When N4TaTi2W (P3m1) (biaxially strained by +3% in the (0001) plane) is calculated with MACE-MPA-0 (machine-learned potential), the volume is 11 Å³/atom.
When Na2TiCrO6 (P4/mmm) is calculated with WC, the volume is 11 Å³/atom.
When IKPtS6 (P312) is calculated with MACE-MPA-0 (machine-learned potential), the volume is 30 Å³/atom.
We ran DFT (LDA) on 1T-hafnium diselenide and found that its volume is 23 Å³/atom.
When cadmium indium sulfide (CdIn2S4) (Fd-3m) is calculated with optB88-vdW, the volume is 24 Å³/atom. Experimentally, it has a volume of 22.48 Å³/atom (diffraction).
When C15 Cr2Nb (Fd-3m) (biaxially strained by +1% in the (111) plane) is calculated with PET-OMat-S (machine-learned potential), the volume is 14 Å³/atom. Experimentally, unstrained Cr2Nb (Fd-3m) has a volume of 14.13 Å³/atom (diffraction).
We ran MACE-MPA-0 (machine-learned potential) on Ge5N8Si (R-3m) (biaxially strained by +2% in the (10-10) plane) and found that its volume is 10 Å³/atom.
We ran r²SCAN+rVV10 on rhombohedral molybdenum disulfide and found that its volume is 18 Å³/atom. In experiments on MoS2 (R3m), the volume is 17.68 Å³/atom (diffraction).
When SrBi2Ta2O9 (I4/mmm) (at 4 GPa) is calculated with DFT-r2SCAN, the volume is 13 Å³/atom. Experiment gives SrBi2Ta2O9 (I4/mmm) at ambient pressure a volume of 13.85 Å³/atom (diffraction).
We ran PET-OMat-S (machine-learned potential) on Li2O7P2Pd (Imma) and found that its volume is 13 Å³/atom. Measurements on it find a volume of 11.42 Å³/atom (diffraction).
When Ga3MnO8Sr2 (P21) is calculated with PBE+U, the volume is 15 Å³/atom.
We ran rVV10 on molysite (ferric chloride) (R-3) (remark: not the ground state) and found that its volume is 23 Å³/atom. Experimentally, it has a volume of 23.12 Å³/atom (diffraction).
We ran PET-OMAD-S+D3(BJ) (machine-learned potential) on β-Si3N4 (P63/m) and found that its volume is 10 Å³/atom. Experimentally, it has a volume of 10.40 Å³/atom (295 K, diffraction).
We ran TPSS on rock-salt yttrium arsenide (Fm-3m) and found that its volume is 25 Å³/atom. Experimentally, it has a volume of 24.21 Å³/atom (diffraction).
When HgS3Te3Zn5 (P3m1) is calculated with DFT-PBE, the volume is 26 Å³/atom.
When N5Ti4V (Immm) is calculated with vdW-DF2, the volume is 10 Å³/atom.